DFT results

A (001) slab of PtPd₂ (space group No. 139) (11.9 Å film) was studied in PW91, where its theoretical electronic band gap equals 0.00 eV. A two-dimensional structure of paraguanajuatite (Bi₂Se₃) (2 layers) was studied in PBE+D3, where its theoretical electronic band gap equals 0.52 eV. As measured, Bi2Se3 (tetradymite-type layered, R-3m) has an optical gap of 0.82 eV (few layers, film, 2 layers, optical absorption). Within HSE06@PBE, a two-dimensional structure of 1T-SnSSe (1 layer) is found to have a theoretical electronic band gap of 1.61 eV. In the lab, SnSSe (alloy, P-3m1) shows a band gap of 1.59 eV (nanostructure, diffuse reflectance). Li2AgNbS4 (space group P-42m) was studied in GW (G0W0 from PBE), where its theoretical electronic band gap equals 3.85 eV. A (100) slab of Zn₃O₂S (space group No. 44) (6.9 Å film) was studied in HSE06@PBE, where its theoretical electronic band gap equals 3.25 eV. A two-dimensional structure of ZrSSe (space group No. 156) (1 layer) was studied in DFT-HSE06, where its theoretical electronic band gap equals 1.32 eV. Experiment gives ZrSSe (P-3m1) a band gap of 1.46 eV (single crystal, n-type, approximate). Ca₂TiSnO₆ (space group No. 123) was studied in DFT-PBE (remark: doubtful), where its theoretical electronic band gap equals 2.89 eV. Fe3Sn (space group Fm-3m) was studied in DFT-r2SCAN, where its theoretical electronic band gap equals 0.00 eV. A sheet of W2Mo2Se6TeS was studied in DFT-PBEsol, where its theoretical electronic band gap equals 1.45 eV. Within DFT-HSE06, a (010) slab of SiGe (space group No. 38) (13.9 Å film, hydrogen-capped) is found to have a theoretical electronic band gap of 1.48 eV. As measured, Si0.5Ge0.5 (alloy, amorphous) has an optical gap of 1.43 eV (film, hydrogenated a-Si,Ge:H, about 50 at.% Ge, magnetron sputtered, Tauc plot). Within HSE06@PBE, PbFBr (space group No. 129) is found to have a theoretical electronic band gap of 3.45 eV. Within r2SCAN+D4, a (110) slab of ZnCdO₂ (space group No. 123) (9.0 Å film) is found to have a theoretical electronic band gap of 0.30 eV. Within DFT-PBEsol, a (11-20) film of HfAl (about 8 Å thick, with Lu for the outermost Al) is found to have a theoretical electronic band gap of 0.00 eV. Ag₃Ir (space group No. 221) was studied in DFT-PBE, where its theoretical electronic band gap equals 0.00 eV. Within GLLB-SC, a two-dimensional structure of Sb₂SeTe₂ (space group No. 160) (2 layers) is found to have a theoretical electronic band gap of 0.68 eV. In experiments on bulk Sb2SeTe2 (alloy, R-3m), the band gap is 0.42 eV (98 K, FTIR). A (110) slab of Li₂AgAl (space group No. 216) (11.0 Å film) was studied in DFT-PBEsol, where its theoretical electronic band gap equals 0.00 eV.